First-principles data

Formula; Space group; System; Method; Remark; Result; expt.
ordered AlP0.625As0.25Sb0.125; R3m, rhombohedral; -; PET-OMat-S (machine-learned potential); -; energy of formation -0.5 eV/atom; -
GaN; P6_3/mmc, hexagonal; under an applied pressure of 3 GPa; LDA; -; calculated band gap 1.6 eV; GaN (P63mc) at ambient pressure: band gap 3.39 eV (300 K)
SnMgS2; P4/nmm, tetragonal; under an applied pressure of 4 GPa; rVV10; -; mean electron mass 0.37 m_e; -
NbSiBi; P4/nmm, tetragonal; -; r2SCAN; without LO-TO splitting; top optical phonon 366 cm-1; -
GeSnO3; Amm2, orthorhombic; -; PBE; without LO-TO splitting; top optical phonon 658 cm-1; -
AlGaCu; F-43m, cubic; -; r2SCAN; -; volume 16 Å³/atom; -
15R-SiC; R3m; -; GFN1-xTB (tight binding); doubtful: it relaxed to a cell whose proportions differ from the given one's by over 8%; density of states within about 0.2 eV of the Fermi level 0.199 states/eV per atom; -
AlCu2Ag; R3m, rhombohedral; under an applied pressure of 4.5 GPa; r2SCAN; -; calculated band gap 0.0 eV; -
Ga5N2P2As; R3m, rhombohedral; uniaxial strain ε = -1% along [0001]; PBE; -; mean transverse strain 0.226 %; -
TiSnPb2O6; R3m, rhombohedral; -; PBE; -; energy of formation -1.8 eV/atom; -
SnZrGe2Si2N8; Pm; +1.5% biaxial strain in the (010) plane; PBE; -; "energy relative to the unstrained cell 6.236 meV/atom; mean in-plane stress, positive in tension 4.909 GPa"; -
β-Si3N4; P6_3/m, hexagonal; -; LDA; without LO-TO splitting; top optical phonon 1054 cm-1; highest zone-centre phonon 1045 cm⁻¹ (beta, ceramic, 300 K, micro-Raman)
TiGeSe4; P2/m, monoclinic; -; rVV10; -; "density of states at the Fermi level 0.348 states/eV per atom; shear modulus (Hill average) 14.49 GPa; Young's modulus (Hill average) 38.61 GPa"; -
Zn2Mg5O7; C2/m, monoclinic; uniaxial strain ε = +4.5% along [010]; r2SCAN; -; mean electron mass 0.33 m_e; -
ordered W0.75Mo0.25Se2; P-6m2, hexagonal; -; GFN1-xTB (tight binding); -; "shear modulus (Hill average) 34.81 GPa; Young's modulus (Hill average) 85.29 GPa; elastic constant C11 167.8 GPa; elastic constant C12 24.02 GPa; elastic constant C13 10.44 GPa"; -
GeCO4; Cc, monoclinic; -; LAK; doubtful; hole mass (harmonic mean over directions) 3.572 m_e; -